Task: estimate the DFT-PBEsol result for InAlN2 in P3m1.
Answer: a-axis length 3.307 Å, c-axis lattice parameter 5.454 Å, crystal density 5.459 g/cm3 and avg. NN distance rNN 1.954 Å

Task: estimate the DFT-PBEsol result for InScYN3 in P3m1, No. 156.
Answer: a-axis length 3.319 Å, c-axis lattice parameter 7.942 Å, crystal density 6.371 g/cm3 and avg. NN distance rNN 2.304 Å

Q: What does DFT-PBEsol give for rock-salt titanium(IV) carbide (uniaxial [111] strain of -1%)?
A: The a-axis length is 4.286 Å, the crystal density is 5.052 g/cm3, the avg. NN distance rNN is 2.143 Å, the min. C–1NN distance is 2.143 Å, the distance from carbon to the furthest atom in its first coordination sphere is 2.143 Å and the mean ε_trans is 0.248 %.
Experimentally, unstrained TiC (Fm-3m) has a = 4.32 Å. Experimentally, unstrained TiC (fcc, Fm-3m) has a density of 4.93 g/cm³.

Q: What does DFT-PBEsol give for CuBe in R-3m, No. 166?
A: The a-axis length is 3.771 Å, the c-axis lattice parameter is 4.616 Å, the crystal density is 6.359 g/cm3, the avg. NN distance rNN is 2.308 Å and the average nearest-neighbor distance around Be (CN = 8) is 2.309 Å.

Q: What does DFT-PBEsol give for AlMoB MAB phase?
A: The a-axis length is 3.189 Å, the b lattice parameter is 13.97 Å, the c-axis lattice parameter is 3.092 Å, the crystal density is 6.447 g/cm3 and the avg. NN distance rNN is 2.150 Å.
In experiments on AlMoB (Cmcm), a = 3.199, b = 13.922, c = 3.094 Å (single crystal, 293 K, single-crystal diffraction, on the paper's own axes) and the density is 6.373 g/cm³.

Q: What does DFT-PBEsol give for TiSi2C3 in P3m1, No. 156 (biaxial ε∥ = -1.5%, (0001) plane)?
A: The a-axis length is 3.096 Å, the c-axis lattice parameter is 7.914 Å, the crystal density is 3.540 g/cm3, the avg. NN distance rNN is 1.900 Å, the min. Ti–1NN distance is 1.971 Å and the distance from titanium to the furthest atom in its first coordination sphere is 2.072 Å.

Task: estimate the DFT-PBEsol result for GeSiO4 in I-4, No. 82.
Answer: a-axis length 4.992 Å, c-axis lattice parameter 7.449 Å, crystal density 2.947 g/cm3 and avg. NN distance rNN 1.649 Å

Task: estimate the DFT-PBEsol result for NbTaN in P3m1, No. 156.
Answer: a-axis length 3.100 Å, c-axis lattice parameter 4.802 Å, crystal density 11.96 g/cm3 and avg. NN distance rNN 2.152 Å

Task: estimate the DFT-PBEsol result for TiAgCuAl in P4mm.
Answer: a-axis length 2.838 Å, c-axis lattice parameter 7.316 Å, crystal density 6.937 g/cm3 and avg. NN distance rNN 2.633 Å

Task: estimate the DFT-PBEsol result for chalcopyrite cadmium germanium diarsenide.
Answer: a-axis length 5.951 Å, c-axis lattice parameter 11.32 Å, crystal density 5.547 g/cm3 and avg. NN distance rNN 2.494 Å
As measured, it has a = 5.943 Å and a density of 5.6 g/cm³ (chalcopyrite, 298 K, crystalline).

Task: estimate the DFT-PBEsol result for β-Cu2BaS2 (biaxial ε∥ = +1%, (001) plane).
Answer: a-axis length 3.878 Å, c-axis lattice parameter 12.30 Å, crystal density 5.897 g/cm3, avg. NN distance rNN 2.542 Å, min. Cu–1NN distance 2.369 Å and distance from copper to the furthest atom in its first coordination sphere 2.369 Å
When unstrained Cu2BaS2 (I4/mmm) is measured, a = 3.91 Å.

Task: estimate the DFT-r2SCAN result for HfTiCN in P3m1, No. 156.
Answer: a-axis length 3.091 Å, c-axis lattice parameter 5.324 Å, crystal density 9.514 g/cm3 and avg. NN distance rNN 2.203 Å